DFT results

According to HSE03, PbSnO$_3$ (#38) has a computed energy gap of 1.98 eV. Experiment gives PbSnO3 (Fd-3m) a band gap of 2.8 eV (powder, UV-vis diffuse reflectance).
According to DFT-LDA, BaHfZn$_2$ (#123) (+2% uniaxial deformation along [110], cell otherwise fixed) has a computed energy gap of 0.00 eV.
At the rev-vdW-DF2 level, CaInNH2 (P-6m2) shows a computed energy gap of 0.42 eV.
According to DFT (PBEsol), In3AlBi4 (P3m1) has a mass per unit volume of 6.891 g/cm³, an average nearest-neighbour interatomic distance of 2.848 Å, a unit cell dimension a of 4.684 Å, a c of 15.31 Å and an average Bi-site bond length (4 nearest neighbors) of 2.870 Å.
At the DFT (PBEsol) level, Ag$_3$Y$_2$In$_3$ (#187) shows a DOS near E$_F$ (about ±0.2 eV) of 0.525 states/eV per atom.
At the SevenNet-0 (machine-learned potential) level, ordered Hf$_{0.5}$Ti$_{0.5}$N (#123) shows a Hill-averaged shear modulus G$_H$ of 115.1 GPa, a VRH-averaged elastic modulus E of 304.1 GPa, an elastic constant C$_{11}$ of 444.0 GPa, an elastic constant C$_{12}$ of 296.9 GPa, an elastic constant C$_{13}$ of 122.5 GPa and an elastic constant C$_{33}$ of 584.8 GPa.
According to PET-MAD-S 1.6 (machine-learned potential), PbGa (#221) has a heat of formation of 0.19 eV atom⁻¹.
At the GFN1-xTB (tight binding) level, graphite (C) (#194) shows a Hill-averaged shear modulus G$_H$ of 110.4 GPa, a VRH-averaged elastic modulus E of 275.2 GPa, a ΔE relative to R-3m (form 1) of -1.04 meV/atom and a Poisson's ratio (Voigt–Reuss–Hill average) of 0.246. Experiment gives C (P63/mmc) a shear modulus of 9.7 GPa (graphite, polycrystal, 298 K, isotropic graphite, extrapolated to zero porosity), a Young's modulus of 1000 GPa (graphite, single crystal, whisker, tensile modulus along whisker axis) and a Poisson's ratio of 0.31 (graphite, polycrystal, 298 K, isotropic graphite, extrapolated to zero porosity).
At the PW91 level, CSi$_9$ (#119) shows a heat of formation of 0.16 eV atom⁻¹.
According to HSE03, Na$_2$S (#194) has a computed direct band gap of 2.561 eV.
At the SevenNet-0 (machine-learned potential) level, Hf$_2$TiNb$_2$N$_5$ (#71) shows a mean atomic volume of 11.1 Å^3/atom.
At the DFT (PBE) level, SiGe (Pmma) (-1.2% biaxial strain in the (100) plane) shows a computed direct band gap of 0.390 eV.
At the PBE+SOC level, NbN (#225) shows a DOS near E$_F$ (about ±0.2 eV) of 0.504 states/eV per atom, a Hill-averaged shear modulus G$_H$ of 119.9 GPa, a VRH-averaged elastic modulus E of 318.4 GPa, an elastic constant C$_{11}$ of 639.3 GPa, an elastic constant C$_{12}$ of 142.9 GPa and an elastic constant C$_{44}$ of 70.15 GPa. When it is measured, the shear modulus is 165 GPa (Voigt average of elastic constants measured by neutron scattering), the Young's modulus is 360 GPa (cubic, 298 K), the C11 is 608 GPa (295 K, neutron scattering), the C12 is 134 GPa (295 K, neutron scattering) and the C44 is 117 GPa (295 K, neutron scattering).
According to GFN1-xTB (tight binding), In$_2$Ga$_2$N$_3$As (#6) has a Debye temperature (elastic) of 282.4 K.
At the DFT (PBE) level, CoCuAl2 (P4/mmm) (-1.5% uniaxial strain along [001]) shows a net magnetic moment μ of 0.12 μB per atom.
According to DFT (PBE), 33R-SiC (+1% uniaxial deformation along [1-100], cell otherwise fixed) has an average nearest-neighbour interatomic distance of 1.900 Å, a shortest C–X distance (X in the first shell) of 1.900 Å and a distance from C to its farthest first-shell neighbor of 1.908 Å.
At the LAK level, BaCdC2O6 (R-3m) shows a harmonic mean of the directional hole effective masses of 2.063 m₀.
At the DFT (PBE) level, SrCaSn$_2$O$_6$ (#123) shows a heat of formation of -2.10 eV atom⁻¹.
According to revTPSS, ordered Sn$_{0.5}$Ge$_{0.5}$O$_2$ (#30) ((001) in-plane biaxial strain of +1.5%) has a CBM effective mass of 0.17 m₀.
According to MACE-MPA-0 (machine-learned potential), ordered Sc$_{0.5}$In$_{0.5}$N (#166) (8 GPa) has a mean atomic volume of 11.6 Å^3/atom.
According to DFT (PBE), Ba2YTaO6 (Fm-3m) (+2% uniaxial strain along [110]) has a mass per unit volume of 6.837 g/cm³, an average nearest-neighbour interatomic distance of 2.231 Å, a shortest O–X distance (X in the first shell) of 2.006 Å, a distance from O to its farthest first-shell neighbor of 2.264 Å and a mean strain normal to the load axis of -0.529 %.
At the SevenNet-l3i5 (machine-learned potential) level, ordered GeS$_{1.75}$Se$_{0.25}$ (#160) shows an elastic constant C$_{44}$ of 21.49 GPa.
At the HSE06 hybrid DFT level, ordered GaSe$_{0.75}$S$_{0.25}$ (#156) shows a computed direct band gap of 1.795 eV.
According to PET-OMAD-S (machine-learned potential), BaHg$_3$ (#221) has a lowest zone-center optical phonon frequency (negative if imaginary) of 15.26 cm^-1.
According to HSE06 hybrid DFT, chalcopyrite CuGaSe$_2$ (ε_[001] = +0.5%, uniaxial) has a computed direct band gap of 1.358 eV. In experiments on unstrained CuGaSe2 (chalcopyrite, I-42d), the band gap is 1.63 eV (298 K).
According to DFT (PBE), BaSrHf2O6 (P4/mmm) has a computed direct band gap of 3.702 eV.
According to DFT (PBEsol), a sheet of TiPt2S2Se4 (-1% uniaxial strain along a shortest lattice vector) (remark: doubtful) has an ionization potential (IP) of 5.40 eV.
At the Stillinger-Weber (force field) level, Cd$_2$Zn$_6$S$_7$Se (#156) ((0001) in-plane biaxial strain of +0.8%) shows a mean atomic volume of 21.5 Å^3/atom.
According to GFN1-xTB (tight binding), face-centered cubic Pt has a mean atomic volume of 17.3 Å^3/atom. As measured, it has a volume of 15.08 Å³/atom (diffraction).
At the GW (G₀W₀@PBE) level, Cu$_2$GaAlO$_4$ (#164) (remark: doubtful: the step to a band edge, which was taken from another method's bands, may not hold here) shows a computed energy gap of 2.52 eV. Experiment gives CuAl0.5Ga0.5O2 (alloy, R-3m) a band gap of 2.84 eV (optical absorption).
At the DFT (PBEsol) level, ordered Ga$_{0.5}$Sc$_{0.5}$N (#156) shows a mass per unit volume of 4.648 g/cm³, an average nearest-neighbour interatomic distance of 1.994 Å, a unit cell dimension a of 3.334 Å, a c of 10.59 Å and an average Sc-site bond length (4 nearest neighbors) of 2.056 Å.
According to PBE+D3(BJ), ordered In$_{0.75}$Ga$_{0.25}$Se (#6) has a heat of formation of -0.48 eV atom⁻¹.